Within DFT-HSE06, the point defect Si$_{\mathrm{Ge}}$ in TaGe$_2$ in P3$_2$12, No. 153 (1 out of 18) is found to have a substitution energy of -0.28 eV. The point defect Br$_{\mathrm{Te}}$ (2-fold site) in a sheet of GeTe (1 out of 16) was studied in DFT-PBEsol, where its lattice constant a equals 4.576 Å, its lattice constant b equals 8.639 Å, its height between the outermost atoms equals 3.574 Å, its mean distance from the doped site to its 2 nearest neighbours equals 2.709 Å and its change in area per atom equals -0.199 %. Within sX-LDA, the (001) surface of CsInBr3 in P-1 (8.7 Å film) is found to have a theoretical smallest direct gap of 3.498 eV. The (100) surface of BaRuIrAs2 in I-4m2 (8.2 Å film) was studied in DFT-HSE06, where its work function equals 3.96 eV. Li substituting for Ni in Ni2SiO4 in Fd-3m (1 in 8) was studied in DFT-r2SCAN, where its lattice constant a equals 7.999 Å, its mean distance from the doped site to its 6 nearest neighbours equals 2.072 Å and its change in volume per atom equals -1.576 %. Within DFT-PBEsol, La2BiTe in I41/amd is found to have a lowest optical phonon at the zone centre (negative if imaginary) of 46.94 cm⁻¹. Mo$_3$V$_2$Nb$_4$ in P-3m1, No. 164 was studied in PET-OMat-S (machine-learned potential), where its shear modulus (Hill average) equals 32.44 GPa, its Young's modulus (Hill average) equals 92.15 GPa, its elastic constant C11 equals 230.7 GPa, its elastic constant C12 equals 166.3 GPa, its elastic constant C13 equals 176.5 GPa and its elastic constant C33 equals 234.8 GPa. The (110) surface of TiRh5Ga4 in P4/mmm (6.2 Å film) was studied in DFT-HSE06, where its density of states within about 0.2 eV of the Fermi level equals 0.370 states/eV per atom. CdLi$_2$SiTe$_2$Se$_2$ in C2, No. 5 was studied in DFT-HSE06, where its energy of formation equals -0.79 eV/atom. Mg3BN3 in P63/m was studied in PBEsol+D3(BJ), where its theoretical band gap equals 2.11 eV. Within DFT-r2SCAN, the (100) face of Ni$_4$Pd$_3$Co in I4/mmm, No. 139 (5.5 Å thick layer) is found to have a surface energy of 2.05 J/m2. Within DFT-HSE06, the (100) face of Zn$_2$CdSTe$_2$ in I-4m2, No. 119 (6.3 Å thick layer) is found to have a surface energy of 0.28 J/m2. TiCr$_2$Ag$_2$Se$_6$ in P-31m, No. 162 was studied in DFT-PBEsol, where its density of states within about 0.4 eV of the Fermi level equals 0.275 states/eV per atom, its shear modulus (Hill average) equals 19.15 GPa, its Young's modulus (Hill average) equals 52.69 GPa, its elastic constant C11 equals 108.6 GPa, its elastic constant C12 equals 50.05 GPa and its elastic constant C13 equals 57.52 GPa. Within HSE12, ordered HfS$_{1.5}$Se$_{0.5}$ in P3m1, No. 156 is found to have a theoretical widest gap near the Fermi level of 1.627 eV and a theoretical gap between filled and empty levels of 1.627 eV. Within DFT-HSE06, the (101) face of GeSi$_2$ in I4$_1$/amd, No. 141 (H-passivated thin film, t = 15.2 Å) is found to have an ionization energy of 4.86 eV. Within rev-vdW-DF2, the (001) face of W$_2$Ti in I4/mmm, No. 139 (9.5 Å thick layer) is found to have a work function of 4.24 eV. Within DFT-r2SCAN, Au substituting for Mg (site 1 of 3) in Mg2ZnO3 in Cmmm (1 in 16) is found to have a lattice constant a of 4.229 Å, a lattice constant b of 12.67 Å, a lattice constant c of 4.321 Å, a mean distance from the doped site to its 6 nearest neighbours of 2.285 Å and a change in volume per atom of 2.158 %. Within DFT-r2SCAN, a (110)-oriented film of GaSc$_3$O (ca. 13 Å thick, in the ordered crystal's own setting) is found to have a theoretical band gap of 0.00 eV. Within MS1, the (110) face of Ge$_2$SnTe$_4$ in C2/m, No. 12 (7.7 Å thick layer) is found to have a density of states within about 0.2 eV of the Fermi level of 0.291 states/eV per atom. Within DFT-HSE06, the (11-20) face of AgLuTe$_2$ in P-3m1, No. 164 (10.6 Å thick layer) is found to have a theoretical band gap of 1.68 eV. CdKRbCsF$_5$ in Imm2, No. 44 was studied in DFT-r2SCAN (remark: doubtful), where its hole mass (harmonic mean over directions) equals 1.988 m_e. Within DFT (LDA), the (10-10) face of SnY$_2$N in P6$_3$/mmc, No. 194 (15.1 Å thick layer) (remark: doubtful: it includes the strain energy of another functional's geometry) is found to have a surface energy of 1.75 J/m2. Within vdW-DF3-opt2, the (0001) face of Nb$_5$Ta$_2$ in R-3m, No. 166 (19.9 Å thick layer) is found to have a surface energy of 2.92 J/m2. The (110) face of Bi$_2$In$_2$CuAg in F222, No. 22 (7.2 Å thick layer) was studied in DFT-PBEsol, where its surface energy equals 0.54 J/m2. The (110) surface of Mn2Fe3Pt2Ni3 in P4mm (3.7 Å film) was studied in DFT-HSE06 (remark: not the ground state), where its density of states within about 0.2 eV of the Fermi level equals 0.212 states/eV per atom and its largest spin moment on one atom equals 4.528 μB. The point defect Rb$_{\mathrm{Ba}}$ (next to 2 Ag and 10 Ga) in Ga$_3$AgBa$_2$ in Fmmm, No. 69 (1 out of 8) was studied in r2SCAN+rVV10 (remark: doubtful: it includes the strain energy of another functional's geometry), where its substitution energy equals 1.66 eV. Experimentally, Ga0.4Al0.6N (alloy, wurtzite, P63mc) has a band gap of 4.72 eV (film, 295 K, optical transmission). Within HISS, ordered Ga$_{0.4}$Al$_{0.6}$N in C2/m, No. 12 is found to have a theoretical widest gap near the Fermi level of 4.542 eV and a theoretical gap between filled and empty levels of 4.542 eV. Within HSE12, the point defect As$_{\mathrm{Sn}}$ (10-fold site) in Sn$_4$AgPd$_2$ in R-3m, No. 166 (1 out of 16) is found to have a density of states within about 0.4 eV of the Fermi level of 0.311 states/eV per atom. Within mBEEF, the (100) face of ordered Mg$_{0.8}$Zn$_{0.2}$Se in I-4m2, No. 119 (8.3 Å thick layer) (remark: doubtful: it includes the strain energy of another functional's geometry) is found to have a surface energy of 0.48 J/m2. The (11-20) face of Nb$_3$TiC$_3$ in R3m, No. 160 (6.2 Å thick layer) was studied in HSEsol (remark: doubtful: the k-mesh, or the interpolation on it, may be too coarse), where its density of states within about 0.2 eV of the Fermi level equals 0.404 states/eV per atom. InAl$_2$Cu$_3$Se$_6$ in C2, No. 5 was studied in PET-MAD-S 1.6+D3(BJ) (machine-learned potential), where its volume equals 21.9 Å³/atom. Within DFT-PBEsol, Cu$_2$Pd in I4/mmm, No. 139 is found to have a density of states within about 0.4 eV of the Fermi level of 0.342 states/eV per atom.